Calculated properties

1. monoclinic Au$_{2}$Ba$_{2}$BiLuTe$_{6}$ [C2/m, #12]: HSE06 calculated min. direct gap 1.674 eV
2. hexagonal NiS$_{2}$Ti$_{6}$ [P$\bar{6}$2m, #189]: LDA average DOS within approximately ±0.2 eV of the Fermi level 0.587 states/eV per atom
3. orthorhombic In$_{2}$Te [Cmcm, #63], at p = 4 GPa: rev-vdW-DF2 cell volume per atom 29 Å³ per atom
4. rutile O$_{2}$Sn, +3% (100) biaxial strain: PBEsol hole effective mass m$_{h}$* harmonically averaged over directions 2.772 m_e, ΔE vs. the undeformed cell 17.07 meV atom⁻¹, mean in-plane normal stress in the tension-positive convention 7.390 GPa
5. monoclinic F$_{34}$Fe$_{7}$Sn$_{7}$ [C2/m, #12]: r2SCAN (remark: not the ground state) magnetization M 0.7 Bohr magnetons per atom
6. InSc2Al4N7 [R3m], +1% biaxial strain in the (0001) plane: evGW0@r2SCAN calculated min. direct gap 2.828 eV
7. CH7Ga3O [P-1], -1.2% biaxial strain in the (010) plane: HSE06+BSE binding energy of the lowest zero-momentum exciton 1.164 eV, spectral position of the lowest-energy bright exciton 2.532 eV
8. BiSbS4 [P1], P1 order with 50% unlike pairs: GW (G₀W₀@PBE) calculated energy gap 1.4 eV
9. trigonal MnTe$_{4}$Zr [P$\bar{3}$m1, #164], using the TiMnTe$_{4}$ cell parameters: rev-vdW-DF2 average DOS within approximately ±0.2 eV of the Fermi level 0.521 states/eV per atom, spin polarisation near the Fermi level -30.44 %, largest single-site spin moment (m$_{max}$) 2.747 μ_B
10. tetragonal Al$_{4}$Pd$_{5}$Y [P4/mmm, #123], +1.5% uniaxial deformation along [100]: r2SCAN (remark: doubtful: the k-mesh, or the interpolation on it, may be too coarse) ΔE vs. the undeformed cell 1.250 meV atom⁻¹, uniaxial normal stress (compression negative) 1.711 GPa
11. O [P41212], at 2 GPa: r2SCAN+D3(BJ) cell volume per atom 14 Å³ per atom
12. orthorhombic Nb [Cccm, #66]: PET-MAD-S 1.6 (machine-learned potential) cell volume per atom 19 Å³ per atom; vs experimental value: Nb (Im-3m): volume = 18.07 Å³/atom (diffraction)
13. trigonal ordered HgS$_{0.25}$Te$_{0.75}$ [P3m1, #156]: r2SCAN lowest Γ-point phonon frequency excluding acoustic modes (imaginary reported as negative) 14.03 cm⁻¹
14. rhombohedral AsAuKLi [R3m, #160]: SCAN average DOS within approximately ±0.2 eV of the Fermi level 0.054 states/eV per atom
15. monoclinic C$_{7}$H$_{8}$N$_{4}$O [P2$_{1}$, #4]: r2SCAN+D3(BJ) formation energy from the elements -0.2 eV per atom
16. Ni3In2Te2 [C2/m]: PBEsol formation energy from the elements -0.2 eV per atom
17. CaCrF6 [Fm-3m]: r2SCAN+SOC calculated energy gap 0.0 eV
18. rhombohedral Br$_{6}$MgV [R$\bar{3}$, #148]: r2SCAN average DOS within approximately ±0.2 eV of the Fermi level 0.521 states/eV per atom, spin polarisation near the Fermi level 99.73 %, largest single-site spin moment (m$_{max}$) 1.409 μ_B
19. tetragonal Ge$_{2}$MoV$_{2}$ [P4/mbm, #127]: HSEsol average DOS within approximately ±0.2 eV of the Fermi level 0.525 states/eV per atom
20. rhombohedral GeO$_{8}$PbS$_{2}$ [R$\bar{3}$m, #166]: r2SCAN cell volume per atom 12 Å³ per atom
21. 4H-SZn: PBEsol lowest Γ-point phonon frequency excluding acoustic modes (imaginary reported as negative) 56.81 cm⁻¹, mean clamped-ion dielectric constant 6.029, polarization-averaged long-wavelength refractive index 2.455, extraordinary minus ordinary refractive index 0.012; vs experimental value: SZn (phase not stated): electronic permittivity = 5.2 (optical dielectric constant), refractive index = 2.26 (at 3000 nm); SZn (wurtzite, P63mc): size of the birefringence = 0.004 (single crystal, at 1400 nm)
22. tetragonal AsFeNi$_{5}$ [P4/mmm, #123]: LAK magnetization M 0.8 Bohr magnetons per atom
23. tetragonal Fe$_{6}$GaTl [P4/mmm, #123]: PBEsol (remark: without LO-TO splitting) ω$_{max}$(Γ) 282 cm⁻¹
24. orthorhombic La$_{3}$S$_{7}$Ta [Cmcm, #63], +1% (001) biaxial strain: r2SCAN calculated min. direct gap 1.502 eV